Calculated properties

Q: What does DFT (PBE) give for a neutral calcium vacancy in CaZrIn₃Sn₃ (space group P4mm) (32 atoms per supercell)?
A: The density of states N(E) averaged over approximately EF ± 0.4 eV is 0.540 states/eV per atom.

Q: What does WC give for the HfZr₂N₃ (101̄0) surface (space group P3̄m1) (5.6 Å thick film)?
A: The work function is 3.32 eV.

Q: What does DFT (PBEsol) give for the Co₃Mn (111) surface (space group Pm3̄m) (5.9 Å thick film) (remark: doubtful)?
A: The work function is 5.28 eV.

Q: What does PBE+D3 give for a neutral zinc vacancy in ordered Mg₀.₇₅Zn₀.₂₅O (space group C2/m) (32-atom simulation cell, with respect to the elemental phases) (remark: doubtful: it includes the strain energy of another functional's geometry)?
A: The energy of formation is 5.69 eV.

Q: What does WC give for a selenium substitutional on sulfur in B3 calcium monosulfide (1 out of 16) (remark: doubtful: it includes the strain energy of another functional's geometry)?
A: The energy of substitution is 0.35 eV.

Q: What does rev-vdW-DF2 give for HfSeS (space group Cm)?
A: The atomic volume is 23.3 A^3/atom.

Q: What does DFT (PBEsol) give for a neutral nitrogen vacancy (next to 3 B and 1 Ga) in GaBN₂ (space group P3m1) (36-atom simulation cell, with respect to the elemental phases)?
A: The energy of formation is 4.09 eV.

Task: estimate the PET-MAD-S 1.6 (machine-learned potential) result for the ordered Hf₀.₂Ti₀.₈N (001) surface (space group Immm) (7.6 Å thick film).
Answer: surface energy per unit area 3.06 J/m²

Task: estimate the DFT (PBE) result for Ba2SrZr2SnO9 (space group Cmmm).
Answer: calculated width of the largest electronic gap close to EF 3.692 eV and calculated E_gap (HOMO-LUMO) 3.692 eV

Task: estimate the LAK result for the PbSnS₂ (101̄0) surface (space group R3̄m) (7.1 Å thick film).
Answer: electron affinity 3.94 eV

Task: estimate the HSE06@PBE result for an atomically thin sheet of boron nitride (space group P6̄m2) (2-layer).
Answer: calculated band gap 5.71 eV
As measured, BN (P-6m2) has an optical gap of 5.83 eV (film, 1 layer, UV-vis absorption).

Task: estimate the DFT (LDA) result for GeSb₂SeTe₃ (space group R3m) (remark: doubtful: the gap is so narrow that the bands may be inverted).
Answer: harmonic mean of the directional hole effective masses 0.115 m0